crystal, symmetry, case, expt., theory, remark, result
SnGeSeTe, "P4mm, No. 99", -, -, LDA, -, lowest optical phonon at the zone centre (negative if imaginary) 29.92 cm⁻¹
Rb2BaZnF6, "P4/mmm, No. 123", -, -, PBE, doubtful, hole mass (harmonic mean over directions) 1.005 m_e
NaLuHf2O6, "Pmm2, No. 25", -, -, PBE, doubtful, hole mass (harmonic mean over directions) 1.619 m_e
Pb3Sn, C2/m, -, -, PBE, doubtful: it includes the strain energy of another functional's geometry, energy of formation 0.03 eV per atom
α-quartz beryllium difluoride, -, under +0.75% shear between [11-20] and [0001], -, PBE, doubtful, hole mass (harmonic mean over directions) 7.393 m_e
TiWRu2, "P4/mmm, No. 123", -, -, PBEsol, -, energy of formation -0.26 eV per atom
chalcopyrite silver aluminum diselenide, "I-42d, No. 122", biaxially strained by +3% in the (110) plane, unstrained AgAlSe2 (I-42d): band gap 2.5 eV, HSE06@PBE, -, theoretical smallest direct gap 2.001 eV
cubic perovskite YAlO3, Pm-3m, at 10 GPa, YAlO3 (P63/mmc) at ambient pressure: volume 12.34 Å³/atom (diffraction), MACE-MPA-0+D3(BJ) (machine-learned potential), -, volume 9.6 Å³ per atom
CoNi2Si6, Immm, +1.5% biaxial strain in the (001) plane, -, CHGNet 0.3.0 (machine-learned potential), -, volume 13.2 Å³ per atom
ZrTaNb2N4, P3m1, "+2.4% biaxial strain in the (0001) plane, other dimensions held", -, r²SCAN, -, "density of states within about 0.2 eV of the Fermi level 0.254 states/eV per atom; energy relative to the unstrained cell 29.07 meV/atom; mean in-plane stress, positive in tension 17.00 GPa"
CuGe3SSe3, R3m, -, -, PBE, -, volume 20.5 Å³ per atom
CoNiB, "Ima2, No. 46", biaxially strained by +0.8% in the (001) plane, -, PBEsol, -, net moment 0.12 μB per atom
LiCuFBr, "R3m, No. 160", -, -, PBE, doubtful, mean electronic relative permittivity 3.733
In2GaAlSb4, "Pm, No. 6", -, -, PBEsol, without LO-TO splitting, top optical phonon 304 cm⁻¹
Ag5PS4I2, "Amm2, No. 38", -, -, r²SCAN+D3(BJ), doubtful, hole mass (harmonic mean over directions) 0.976 m_e
ScLuO3, "P3m1, No. 156", -, -, PBE, -, static permittivity 24.5